Calculated properties

1. Ge6 Si5 Sn1 (Cm), +1.2% uniaxial strain along [100]: GGA-PBE strain energy 1.337 meV atom⁻¹, uniaxial stress (tension positive) 1.594 GPa
2. hcp aluminum (P6₃/mmc), +1% biaxial strain in the (0001) plane, other dimensions held: GGA-PBE wavenumber of the lowest-lying optical phonon at the Brillouin zone centre (negative if imaginary) 132.3 cm^-1
3. O9 Te1 W2 (Cmmm), at 5 GPa: GGA-PBE (remark: doubtful) orientationally averaged effective hole mass (harmonic average) 1.671 m0
4. C2 Hf1 N3 Ti4 (R3m), +1% biaxial strain in the (0001) plane: PET-OMat-S (machine-learned potential) strain energy 3.268 meV atom⁻¹, average in-plane stress (tensile positive) 5.044 GPa
5. B2 Ga1 N2 P1 (Cm): LDA calculated bandgap energy 1.24 eV
6. Ge3 Si3 Sn2 (Cm), -1.2% uniaxial strain along [100]: GGA-PBEsol distance from Sn to its farthest first-shell neighbor 2.752 Å, mean transverse strain ε_trans 0.246 %
7. TlVCSn (P3m1): GGA-PBEsol (remark: doubtful: it includes the strain energy of another functional's geometry) heat of formation 0.98 eV per atom
8. CaIn2C2 (P2/m), on the lattice of CaGa2C2: WC DOS near E_F (about ±0.2 eV) 0.312 states/eV per atom
9. Ba1 O6 Sr1 Zr2 (I4̄2m): rigid-ion Morse (force field) (remark: without LO-TO splitting) maximum zone-center phonon frequency (no LO-TO splitting) 943 cm^-1
10. Nb1 S8 Ta1 (P422): GGA-PBE ρ 4.631 g/cm³, mean nearest-neighbour distance 2.266 Å, cell parameter a 5.545 Å, c lattice constant 6.185 Å, average of the 5 shortest interatomic distances from the S site 2.626 Å
11. GdTiSb3 (Pbcm): PBE+U cell parameter a 13.15 Å, b lattice parameter 6.286 Å, c lattice constant 6.144 Å
12. Pt2Al (P63/mmc): EAM (force field) (remark: doubtful: it relaxed to a cell whose proportions differ from the given one's by over 8%) wavenumber of the lowest-lying optical phonon at the Brillouin zone centre (negative if imaginary) -38.54 cm^-1
13. Au1 O1 Se1 Y1 (R3m): GGA-PBEsol ρ 8.557 g/cm³, mean nearest-neighbour distance 2.384 Å, cell parameter a 3.994 Å, c lattice constant 16.05 Å, average of the 6 shortest interatomic distances from the Au site 2.805 Å
14. As2 Ga4 P1 Sb1 (Cm), on the lattice of In4PAs2Sb: GGA-PBEsol wavenumber of the lowest-lying optical phonon at the Brillouin zone centre (negative if imaginary) 59.47 cm^-1
15. Ba2 O6 Sn1 Zr1 (Fm3̄m): HSEsol calculated direct band gap 5.944 eV; vs experiment: BaZr0.5Sn0.5O3 (alloy, Pm-3m): band gap 4.2 eV (UV-vis diffuse reflectance at room temperature)
16. Na2La2O3Se (Imm2): GGA-PBE ρ 4.240 g/cm³, mean nearest-neighbour distance 2.439 Å, cell parameter a 4.715 Å, b lattice parameter 4.960 Å, c lattice constant 15.10 Å, first-shell ⟨d⟩ at the La site 2.413 Å
17. Ti1 W1 (Pm3̄m), +1.2% uniaxial strain along [111]: GGA-PBEsol (remark: without LO-TO splitting) maximum zone-center phonon frequency (no LO-TO splitting) 245 cm^-1
18. Mo1 N2 W1 (Pmm2): AM05 DOS near E_F (about ±0.2 eV) 0.504 states/eV per atom, mean Fermi velocity ⟨v_F⟩ 5.650 10⁵ m/s
19. Mg2 N5 P3 Si4 Zn2 (P1), +2% uniaxial strain along [100]: HSE calculated direct band gap 2.885 eV
20. Ag3 In3 Sb1 Sn1 (Pmm2): PBE+SOC (remark: doubtful: the k-mesh, or the interpolation on it, may be too coarse) DOS near E_F (about ±0.2 eV) 0.374 states/eV per atom
21. As2 In5 Sb3 (I4̄m2), -2.25% biaxial strain in the (001) plane: GGA-PBE strain perpendicular to the (001) plane 2.338 %
22. N6 Ti1 Zr5 (C2/m): PW91 (remark: doubtful: it includes the strain energy of another functional's geometry) heat of formation -1.77 eV per atom
23. cubic germanium monosulfide (Fm3̄m): vdW-DF-C09 heat of formation -0.55 eV per atom; vs experiment: GeS (Pnma): formation enthalpy -69 kJ/mol (298 K)
24. Fe2 Mn1 (Fmmm), +1.6% biaxial strain in the (010) plane, other dimensions held: GGA-PBE DOS near E_F (about ±0.2 eV) 1.176 states/eV per atom, mean Fermi velocity ⟨v_F⟩ 2.951 10⁵ m/s, spin polarization near E_F 49.30 %, max. atomic spin moment m_s 2.222 μ_B, average in-plane stress (tensile positive) 7.253 GPa
25. Al5 In1 N6 (R3): HSE calculated direct band gap 4.234 eV
26. Cu2 Se1 Te1 (P6̄m2): GGA-PBE heat of formation -0.02 eV per atom
27. Pb1 Si6 Sn1 (P4̄2m): r2SCANh calculated bandgap energy 0.32 eV
28. cubic perovskite cesium lead trifluoride: r²SCAN heat of formation -2.72 eV per atom
29. Ge3 Hf1 O9 Sn2 (P4mm): rVV10 (remark: doubtful) orientationally averaged effective hole mass (harmonic average) 1.719 m0
30. Mn1 O3 V1 (R32): GGA-PBEsol calculated bandgap energy 0.00 eV
31. Ni1 Si2 Zr1 (Pmn2₁), -0.8% biaxial strain in the (001) plane: MACE-MPA-0 (machine-learned potential) strain energy 1.501 meV atom⁻¹, average in-plane stress (tensile positive) -2.112 GPa
32. Ge1 Pt4 Si1 (P6̄m2), at 2.5 GPa: AM05 calculated bandgap energy 0.00 eV